Simulation summary

At the MS2 level, Ga substituting for Si in Sr2SiCN4 in C2/m (1 in 4) shows a net spin magnetization integrated over the cell of 1 Bohr magnetons and a largest on-site spin moment of 0.339 Bohr magnetons.
At the rVV10 level, an ultrathin sheet of InAgP2Se6 in P-31c (thickness of 2 layers) shows an EA of 4.99 eV.
According to optB88-vdW, neutral phosphorus on the aluminum site (site 1 of 4) in Al7PSb6 in I-4m2 (28-site supercell, all Δμ = 0 relative to the elemental phases) (remark: doubtful: it includes the strain energy of another functional's geometry) has a defect formation energy of 2.08 eV.
At the r2SCAN meta-GGA level, a (100)-oriented AgLaSb2 surface in P4/nmm (4.4 Å slab) shows a surface energy of 0.81 J/m^2.
At the DFT-LDA level, NbV6Mo2 in C2/m shows a calculated band gap of 0.00 eV.
At the DFT-LDA level, tin replacing bismuth in Zr2BiNaO6 in R3 (1 in every 4 substituted) shows a net spin magnetization integrated over the cell of 0.998 Bohr magnetons and a largest on-site spin moment of 0.348 Bohr magnetons.
At the r2SCAN meta-GGA level, Bi2In3Au9Sb in R3 shows a DOS within ~0.4 eV of EF of 0.323 states/eV per atom.
According to HLE16, SnZnCu2S4 in I-42m has a calculated largest eigenvalue gap in the neighborhood of the Fermi level of 0.918 eV and a calculated energy separation between the highest filled and lowest empty states of 0.918 eV.
According to DFT (PBEsol), a (100)-oriented HfSbTe surface in Immm (5.8 Å slab) (remark: doubtful) has a DOS within ~0.2 eV of EF of 0.411 states/eV per atom.
According to HSE06 hybrid DFT, a neutral Ru vacancy (4-fold site) in ZrRu6P4 in P-6m2 (33-atom cell) has a DOS within ~0.4 eV of EF of 0.307 states/eV per atom.
At the HLE16 level, a (100)-oriented Nb2CuO6 surface in P-1 (14.6 Å slab) (remark: not the ground state) shows an E_vac − E_VBM of 8.19 eV.
According to rev-vdW-DF2, W4Se2STe5 in Cm has a reciprocal of the direction-averaged inverse hole effective mass of 1.647 m0 and a W4Se3Te5–W4S3Te5 mixing energy (Cm endmembers as reference) of 1.538 meV atom⁻¹.
At the HSE06 hybrid DFT level, a neutral palladium vacancy (11-fold site) in Sn3AgPd5 in P6_3/mcm (36-site supercell, all Δμ = 0 relative to the elemental phases) (remark: doubtful: it includes the strain energy of another functional's geometry) shows a defect formation energy of 1.13 eV.
According to DD-RSH-CAM, SrTiSi2O7 in Cmcm has a calculated largest eigenvalue gap in the neighborhood of the Fermi level of 8.584 eV and a calculated energy separation between the highest filled and lowest empty states of 8.584 eV.
According to DFT-LDA, the (110) surface of U2PtC2 in I4/mmm (9.8 Å film) has a calculated band gap of 0.00 eV. Measurements on bulk U2PtC2 (I4/mmm) find a band gap of 0 eV (a metal, no gap).
At the PET-MAD-S 1.6 (machine-learned potential) level, zinc replacing indium in In2La6NO in Fm-3m (1 in every 8 substituted) shows a substitutional energy of 1.50 eV.